Within r2SCAN+U, Sr7Cu8GeO16 in I4mm, no. 107 is found to have a mean atomic volume of 13 A^3/atom. AgCdInS3 in Cc was studied in HSE06+D3, where its mean atomic volume equals 24 A^3/atom. Within r²SCAN, AgInTe2 in I-42d is found to have a mean atomic volume of 34 A^3/atom. As measured, it has a volume of 33.02 Å³/atom (diffraction). NaLi2AsO4 in Pmn21, no. 31 was studied in r²SCAN, where its mean atomic volume equals 11 A^3/atom. Pt3Ge2 in Pnma, no. 62 was studied in r²SCAN, where its mean atomic volume equals 16 A^3/atom. In the lab, Pt3Ge2 (Pnma) shows a volume of 15.83 Å³/atom (diffraction). Within r2SCAN+rVV10, Ca5Hg3 in I4/mcm is found to have a mean atomic volume of 30 A^3/atom. Experimentally, it has a volume of 30.81 Å³/atom (diffraction). Within r2SCAN+U, SrCo7B16O32 in C2, no. 5 is found to have a mean atomic volume of 8 A^3/atom. Sr2Pd3In in R-3m, no. 166 was studied in r²SCAN, where its mean atomic volume equals 22 A^3/atom. Within r2SCAN+rVV10, ordered Ga0.2Al0.8Sb in Imm2, no. 44 is found to have a mean atomic volume of 29 A^3/atom. Zn8RhTi7N16 in P1, no. 1 was studied in r²SCAN, where its mean atomic volume equals 12 A^3/atom. Within HSE, LaSb3Se6 in P21/m, no. 11 is found to have a mean atomic volume of 28 A^3/atom. Within HSE06+D3, BiSb2Te3 in P-3m1, no. 164 is found to have a mean atomic volume of 31 A^3/atom. Within r2SCAN+rVV10, AgSn2Te3 in P-3m1, no. 164 is found to have a mean atomic volume of 29 A^3/atom. Within HSE, Pr3OsO7 in Cmcm is found to have a mean atomic volume of 14 A^3/atom. Cs2CdTe2 in Ibam, no. 72 was studied in HSE06+D3, where its mean atomic volume equals 43 A^3/atom. Within r2SCAN+rVV10, CaLa4N4 in I4/m, no. 87 is found to have a mean atomic volume of 20 A^3/atom. Within HSE, BaGa2Te4 in I422, no. 97 is found to have a mean atomic volume of 36 A^3/atom. Within r²SCAN, Ba7HfTa8O16N8 in Pmm2, no. 25 is found to have a mean atomic volume of 14 A^3/atom. Within r2SCAN+rVV10, In5Bi2Sb in I4/mcm, no. 140 (without spin polarization) is found to have a mean atomic volume of 28 A^3/atom. LaAsTe in Pnma, no. 62 was studied in r²SCAN, where its mean atomic volume equals 29 A^3/atom. Experiment gives it a volume of 28.05 Å³/atom (153 K, diffraction). Sr3Cu11 in Immm, no. 71 was studied in r2SCAN+rVV10, where its mean atomic volume equals 18 A^3/atom. Within r²SCAN, Ti2Pd9Sb in P4/mmm, no. 123 is found to have a mean atomic volume of 15 A^3/atom. YAl7V24O72 in P-1, no. 2 was studied in r²SCAN, where its mean atomic volume equals 15 A^3/atom. Cu24PdTi4Mo3Se32 in I-42m was studied in r²SCAN, where its mean atomic volume equals 22 A^3/atom. Within r2SCAN+rVV10, MgHg2Te3 in Cc is found to have a mean atomic volume of 34 A^3/atom. YNiCu in Cmcm, no. 63 was studied in r²SCAN, where its mean atomic volume equals 17 A^3/atom. Within r2SCAN+rVV10, Be4Te3Se in I-42m is found to have a mean atomic volume of 21 A^3/atom. Within r²SCAN, Tb4Pt3Cu in Pm is found to have a mean atomic volume of 22 A^3/atom. Within r²SCAN, Th2S3-type Ti2O3 in Pnma is found to have a mean atomic volume of 9 A^3/atom. When Ti2O3 (R-3c) is measured, the volume is 10.53 Å³/atom (diffraction). Within r2SCAN+rVV10, Ga2GeSiSb2 in P3m1, no. 156 is found to have a mean atomic volume of 26 A^3/atom. Ca2Pd2Al in C2/c, no. 15 was studied in r2SCAN+rVV10, where its mean atomic volume equals 21 A^3/atom. Within r²SCAN, perovskite LaWN3 is found to have a mean atomic volume of 13 A^3/atom.